Calculated properties

According to SevenNet-l3i5 (machine-learned potential), LiZrNbAg (space group Pmm2) has a cell volume per atom of 18.4 Å3/atom.

According to SevenNet-l3i5 (machine-learned potential), magnesium chromite (MgCr2O4) (space group Cmc21) has a cell volume per atom of 9.9 Å3/atom. When MgCr2O4 (Fd-3m) is measured, the volume is 10.33 Å³/atom (diffraction).

According to AM05, Sc3C2Cl (space group P-3m1) has a cell volume per atom of 14.7 Å3/atom.

According to DFT (LDA), zinc blende beryllium selenide (space group F-43m) (+2% uniaxial strain parallel to [110]) has a cell volume per atom of 16.7 Å3/atom.

According to r2SCAN+D3(BJ), mercury(I) tellurite (Hg2TeO3) (space group Pma2) has a cell volume per atom of 19.7 Å3/atom. Experiment gives Hg2TeO3 (Pma2) a volume of 19.69 Å³/atom (diffraction).

According to PET-OMat-S (machine-learned potential), Y3Sc3InN7 (space group R3m) (+1.5% uniaxial strain along [0001]) has a cell volume per atom of 13.2 Å3/atom.

At the DFT-r2SCAN level, InAl2BN4 (space group Cm) (at 6 gigapascals) shows a cell volume per atom of 9.4 Å3/atom.

At the Vashishta (force field) level, wurtzite indium(III) phosphide (space group P63mc) shows a cell volume per atom of 25.8 Å3/atom. In the lab, InP (F-43m) shows a volume of 25.41 Å³/atom (diffraction).

According to DFT-PBE, GaScAl2O6 (space group R3) has a cell volume per atom of 9.9 Å3/atom.

At the rev-vdW-DF2 level, WMo3S3Te5 (space group Pm) shows a cell volume per atom of 23.0 Å3/atom.

According to DFT (LDA), actinium nitride (AcN) (space group P63mc) (under biaxial strain of +1.5% in the (0001) plane) has a cell volume per atom of 23.8 Å3/atom.

At the DFT-r2SCAN level, RuNiGeSi (space group Pmn21) (-2% uniaxial strain along [100]) shows a cell volume per atom of 13.3 Å3/atom.